- Cr2SbAsO6 (space group R3): r²SCAN density 4.59 g/cm³, energy above competing phases -3 meV/atom, cohesive energy 4.84 eV/atom
- Sn2Ga2SrNa (space group P63/mmc), without spin polarization: r²SCAN bulk modulus 38 GPa
- Fe2SiO4 (space group Imm2): r²SCAN largest atomic moment 3.51 μB, magnetisation 1.36 T, size of the spin polarisation at Fermi level 100 %, lead of parallel spins over the best other order 5.2 meV per magnetic atom; vs lab value: Fe2SiO4 (Pnma): ordered moment = 4.41 μB (single crystal, for Fe, single-crystal neutron diffraction)
- AcOF (space group P4/nmm): HSE06 calculated least direct gap 5.91 eV, density 8.11 g/cm³, energy above competing phases -64 meV/atom; vs lab value: AcOF (CaF2 type, Fm-3m): density = 8.28 g/cm³ (X-ray density from lattice constants, X-ray diffraction)
- NiNa2F4 (space group Cm): r2SCAN+rVV10 density 3.41 g/cm³, energy above competing phases 62 meV/atom, cohesive energy 4.18 eV/atom
- As2PoTe2 (space group C2/m): r2SCAN+rVV10 energy above competing phases 24 meV/atom
- Fe3La4O12 (space group P-1): r²SCAN largest atomic moment 3.69 μB, magnetisation 0.20 T, lead of parallel spins over the best other order -62 meV per magnetic atom
- PdLi2F4 (space group P21/c): r²SCAN magnetic moment 0.00 μB per atom